GFN1-xTB (tight binding) gives ordered Sn$_{0.875}$Si$_{0.125}$ (#115) a cell volume per atom of 32.5 Å^3/atom.
SevenNet-l3i5+D3(BJ) (machine-learned potential) predicts that ordered Cd$_{0.2}$Hg$_{0.6}$Mg$_{0.2}$Te (#160) (at 1.5 GPa) has a cell volume per atom of 33.5 Å^3/atom.
MACE-MPA-0 (machine-learned potential) gives Ni$_6$CuGe (#187) a cell volume per atom of 11.2 Å^3/atom.
r2SCAN predicts that K$_3$NbSe$_2$Te$_2$ (#42) has a cell volume per atom of 36.5 Å^3/atom.
Measurements on GaN (P63mc) find a volume of 11.52 Å³/atom (diffraction). PBEsol predicts that GaN (#160) has a cell volume per atom of 11.4 Å^3/atom.
LDA predicts that ordered Ga$_{0.5}$Al$_{0.5}$P (#156) has a cell volume per atom of 19.9 Å^3/atom.
As measured, Ag3AsS4 (Pmn21) at ambient pressure has a volume of 22.33 Å³/atom (diffraction). PBEsol gives Ag$_3$AsS$_4$ (#31) (at 1 GPa) a cell volume per atom of 21.3 Å^3/atom.
rev-vdW-DF2 gives Zr$_2$TaTe$_6$ (#12) a cell volume per atom of 28.6 Å^3/atom.
PET-OMat-S (machine-learned potential) gives Ag$_2$Zn$_3$In$_3$ (#155) a cell volume per atom of 20.3 Å^3/atom.
r2SCAN predicts that BaPb$_6$ (#63) has a cell volume per atom of 37.3 Å^3/atom.
rev-vdW-DF2 gives KHCl$_2$ (#11) a cell volume per atom of 25.3 Å^3/atom.
r2SCAN gives ReCr$_8$ (#139) a cell volume per atom of 11.7 Å^3/atom.